Computed values

Al5Ga2PAs6 [Cm] was studied in DFT-PBEsol, where its directional harmonic mean hole mass ⟨1/m_h*⟩⁻¹ equals 0.221 m_0. Within DFT-r2SCAN, a PtRb2I6(111) slab [Fm-3m] (19.3 Å film) is found to have an E_vac − E_VBM of 5.69 eV. Within MACE-MPA-0 (machine-learned potential), a neutral Ti-on-Zr antisite in ordered Zr0.5Ti0.5O2 [I-4m2] (30-atom cell, from the pure elements) is found to have an E_form of 0.83 eV. Within HSE06@PBE, a LiNaSiH6(110) slab [F-43m] (5.0 Å film) is found to have a calculated energy band gap of 3.23 eV. a Mo2NbCN2(11-20) slab [P3m1] (7.3 Å film) was studied in DFT-r2SCAN, where its calculated energy band gap equals 0.00 eV. a WGe2(100) slab [I4/mmm] (8.4 Å film) was studied in DFT-PBEsol (remark: doubtful: it includes the strain energy of another functional's geometry), where its γ_surf equals 2.21 J m⁻². Within GLLB-SC, Ge8S4Te3Se [Cm] is found to have a directional harmonic mean hole mass ⟨1/m_h*⟩⁻¹ of 0.243 m_0. a cubic SbNa3(110) slab [Fm-3m] (10.7 Å film) was studied in DFT-PBE, where its electron affinity χ equals 3.04 eV. In experiments on SbNa3 (P63/mmc), the electron affinity is 2.1 eV. The (001) facet of karrooite (Ti2MgO5) [Cmcm] (15.2 Å film) was studied in DFT-PBE, where its calculated energy band gap equals 2.16 eV. As measured, bulk Ti2MgO5 (Cmcm) has a band gap of 3.6 eV (298 K). a Li4PH(001) slab [I4_1/a] (6.0 Å film) was studied in DFT-PBEsol, where its E_vac − E_VBM equals 3.44 eV. ZrSe3 [P21/m] was studied in PBE+D3(BJ), where its unit-cell parameter a equals 5.355 Å, its b lattice parameter equals 3.727 Å, its unit cell dimension c equals 9.348 Å, its mass per unit volume equals 5.890 g cm⁻³, its average distance from each atom to its closest neighbor equals 2.561 Å and its β (conventional cell) equals 97.41 deg. As measured, it has a = 5.411, b = 3.749, c = 9.44 Å (on the paper's own axes). a L11 CuNi(10-10) slab (5.7 Å film) was studied in DFT-PBEsol, where its γ_surf equals 2.35 J m⁻². Within DFT-PBE, InGa3Sb2As2 [Amm2] is found to have a frequency of the highest optical mode at Γ in the computed cell of 219.1 cm-1 and an alloy formation enthalpy from the Amm2 parent compounds InGa3Sb4 and InGa3As4 of 26.29 meV/atom. A neutral vacancy on the Si sublattice in ordered Ge1.5Si1.5N4 [R3] (28-atom cell) was studied in DFT-PBE, where its calculated max. energy gap near E_F equals 1.745 eV and its calculated HOMO-LUMO gap equals 0.041 eV. A Si atom occupying a Ga lattice site in AlGaIn2N4 [I-4] (1 in 4) was studied in DFT-PBEsol (remark: doubtful: it includes the strain energy of another functional's geometry), where its ΔE_sub equals -1.03 eV. a SnNiAu(001) slab [I4/mmm] (18.8 Å film) was studied in DFT (LDA) (remark: doubtful: it includes the strain energy of another functional's geometry), where its γ_surf equals 1.01 J m⁻². Neutral F in an interstitial position in ordered Mg0.5Zn0.5O [R-3m] (28-atom cell) was studied in DFT-PBEsol, where its maximum atomic displacement in the host lattice equals 0.977 Å. A sheet of GeBiGaSe4 was studied in DFT-HSE06, where its electron affinity χ equals 4.63 eV. Pb5S3Se2 [C2/m] was studied in DFT-r2SCAN, where its unit-cell parameter a equals 7.416 Å, its b lattice parameter equals 4.282 Å and its unit cell dimension c equals 17.66 Å. A Ge atom occupying a Ga lattice site in ordered Ga0.5Al1.5O3 [R3] (1 in 4) was studied in DFT-PBE, where its total magnetic moment per cell equals 0.996 μ_B and its largest on-site spin moment equals 0.338 μ_B. Within DFT-PBEsol, a (010) film of PtTiSi2 (about 11 Å thick (on the ordered crystal's own axes), with Ge for the outermost Si) is found to have an average distance from each atom to its closest neighbor of 2.510 Å, a vertical height h between the lowest and highest atoms of 10.23 Å and a first-neighbor distance from a substitutional site to the film's host atoms of 2.609 Å. Within DFT (LDA), VNb2Ta3N6 [P3] is found to have a formation energy from the elements of -1.79 eV atom⁻¹. Within DFT-PBEsol, an ordered Al0.75In0.25N(010) slab [Cm] (8.0 Å film) is found to have a γ_surf of 1.94 J m⁻². Within DFT-r2SCAN, a neutral vacancy on the Y sublattice in M'-TaYO4 (24-atom cell) is found to have a total magnetic moment per cell of 3 μ_B and a largest on-site spin moment of 0.515 μ_B.